Heusler MnPd<sub>2</sub>Ge (Fm-3m), +3% (001) biaxial strain
functional: WC
net magnetic moment μ: 1.0 μ_B/atom
measured: unstrained MnPd2Ge (L21, Fm-3m): saturation moment per atom = 0.8 μB (spontaneous magnetisation at 4.2 or 5 K)

TaVO<sub>4</sub> (Cmmm), cell parameters taken from TaNbO<sub>4</sub>
functional: HSE06
net magnetic moment μ: 0.3 μ_B/atom

rock-salt InN (Fm-3m)
functional: rev-vdW-DF2
atomic volume: 13 Å3/atom
measured: InN (P63mc): volume = 15.39 Å³/atom (diffraction)

Zn<sub>6</sub>SSe<sub>5</sub> (R3)
functional: r2SCAN+D3(BJ)
electron band mass: 0.14 m0

GeBi2SeTe3, sheet
functional: PBE0@PBE
theoretical band gap: 1.9 eV

ZrTiSi2 (P21/m), -0.5% biaxial strain in the (010) plane
functional: PBE
atomic volume: 16 Å3/atom

Al<sub>2</sub>SbAs (P-4m2)
functional: LDA
bulk modulus K: 64 GPa

14H-SiC, -0.75% (10-10) biaxial strain
functional: PBE
lattice constant c: 35.16 Å
ρ: 3.212 g/cm^3
average nearest-neighbor distance ⟨d<sub>NN</sub>⟩: 1.886 Å
shortest C nearest-neighbour distance: 1.886 Å
longest center-to-vertex distance in the C coordination polyhedron: 1.894 Å
ε<sub>⊥</sub> (normal to the (10-10) plane): 0.248 %
measured: unstrained SiC (4H, P63mc): density = 3.208 g/cm³ (288 K); unstrained SiC (P3m1): a = 3.08, c = 35.277 Å (diffraction)

Cd<sub>2</sub>Zn<sub>2</sub>Se<sub>3</sub>Te (Pmm2)
functional: PBE
remark: without LO-TO splitting
highest phonon wavenumber at q = 0 (without LO–TO splitting): 194 cm^-1

Ca<sub>2</sub>RuPbO<sub>6</sub> (P4/mmm)
functional: MACE-MPA-0 (machine-learned potential)
E<sub>f</sub>: -1.7 eV atom⁻¹

smithsonite (ZnCO<sub>3</sub>) (R-3c), 15 GPa
functional: MACE-MPA-0 (machine-learned potential)
atomic volume: 9 Å3/atom
measured: ZnCO3 (R-3c) at ambient pressure: volume = 9.39 Å³/atom (diffraction)

GeS, 2D sheet, in-plane ε<sub>xx</sub> = ε<sub>yy</sub> = +1.5%
functional: HSE06@PBE
theoretical direct gap E<sub>g</sub>,dir: 2.722 eV

TaSi<sub>4</sub>CGe<sub>4</sub> (Cm)
functional: PET-MAD-S 1.6 (machine-learned potential)
minimum optical phonon frequency ω<sub>min</sub> at the Γ point (imaginary modes negative): 55.90 cm^-1

InGa<sub>3</sub>As<sub>2</sub>Sb<sub>2</sub> (P3m1), +0.8% (0001) biaxial strain
functional: AM05
atomic volume: 28 Å3/atom

Ir
functional: PBE
cell parameter a: 3.872 Å
ρ: 22.00 g/cm^3
average nearest-neighbor distance ⟨d<sub>NN</sub>⟩: 2.738 Å
measured: a = 3.839 Å (fcc, 298 K), density = 22.42 g/cm³ (fcc, 293 K)

NaCrMo<sub>2</sub>O<sub>8</sub> (C2/c)
functional: PBE+U
cell parameter a: 9.597 Å
b: 11.65 Å
lattice constant c: 5.029 Å
interaxial angle β in the conventional cell: 91.40 °

SiO<sub>2</sub> (Ima2), -1.6% (001) biaxial strain
functional: HSE06@PBE
theoretical band gap: 7.5 eV
measured: unstrained SiO2 (amorphous, fused silica): band gap = 9.0 eV (298 K)

NbTiV2Si4 (Pmmm), -1% biaxial strain in the (010) plane
functional: PET-OMat-S (machine-learned potential)
atomic volume: 14 Å3/atom

Mo<sub>3</sub>VS<sub>4</sub>Se<sub>4</sub> (P3m1), -0.5% (0001) biaxial strain
functional: PBE+D3(BJ)
electronic density of states near the Fermi level (within about 0.4 eV): 0.146 states/eV per atom
spin polarization near E<sub>F</sub>: -17.60 %
largest local magnetic moment (spin contribution): 0.757 μ_B
total energy per atom referenced to zero strain: 0.712 meV/atom
half-trace of the in-plane stress tensor (compression negative): -1.209 GPa

HfTiN2 (P-6m2), -2% biaxial strain in the (11-20) plane
functional: LDA
remark: doubtful
average electron speed at the Fermi level: 4.378 10⁵ m/s

Cd<sub>8</sub>Se<sub>2</sub>Te<sub>3</sub>S<sub>3</sub> (Pm)
functional: MACE-MPA-0 (machine-learned potential)
remark: without LO-TO splitting
highest phonon wavenumber at q = 0 (without LO–TO splitting): 247 cm^-1

Ga<sub>2</sub>NP (Pm)
functional: PBEsol
atomic volume: 15 Å3/atom

HfTaAlC (P-3m1), P-3m1 chemical order, 17% hetero-pairs
functional: TPSS
electronic density of states near the Fermi level (within about 0.4 eV): 0.309 states/eV per atom

Mn2Se3 (R-3c), on the lattice of Mn2S3
functional: HSE06
largest local magnetic moment (spin contribution): 3.191 μ_B

Ga<sub>2</sub>AlSb<sub>3</sub> (P3m1)
functional: PBEsol
E<sub>f</sub>: -0.1 eV atom⁻¹

Ti<sub>3</sub>N<sub>2</sub>O<sub>3</sub> (Cmc2<sub>1</sub>), under biaxial strain of +2.4% in the (001) plane, other dimensions fixed
functional: SCAN
remark: doubtful
electron band mass: 1.88 m0

ZrMo<sub>3</sub>Se<sub>3</sub>Te<sub>5</sub> (Pm)
functional: PBE+D3(BJ)
cell parameter a: 6.391 Å
b: 3.362 Å
lattice constant c: 13.05 Å
ρ: 7.476 g/cm^3
average nearest-neighbor distance ⟨d<sub>NN</sub>⟩: 2.647 Å
interaxial angle β in the conventional cell: 96.41 °

delta′-Ti<sub>2</sub>N (I4<sub>1</sub>/amd), +1.5% (001) biaxial strain
functional: GFN1-xTB (tight binding)
atomic volume: 12 Å3/atom
measured: unstrained Ti2N (I41/amd): volume = 12.58 Å³/atom (diffraction)

NaAuF4 (I4/mcm)
functional: PBE+D3(BJ)
remark: doubtful
directionally averaged hole effective mass (harmonic mean): 2.456 m0

Hf3Zr2Se10 (P-3m1), +1% biaxial strain in the (0001) plane, other dimensions held
functional: PBE+D3(BJ)
remark: without LO-TO splitting
highest phonon wavenumber at q = 0 (without LO–TO splitting): 257 cm^-1

Ag<sub>2</sub>CuSn (P3m1), 5 GPa
functional: PBE
remark: doubtful
average electron speed at the Fermi level: 9.829 10⁵ m/s

RbCdGeAs<sub>2</sub> (P-1), ε_[100] = -2.4%, uniaxial
functional: HSE06@PBE
theoretical band gap: 1.2 eV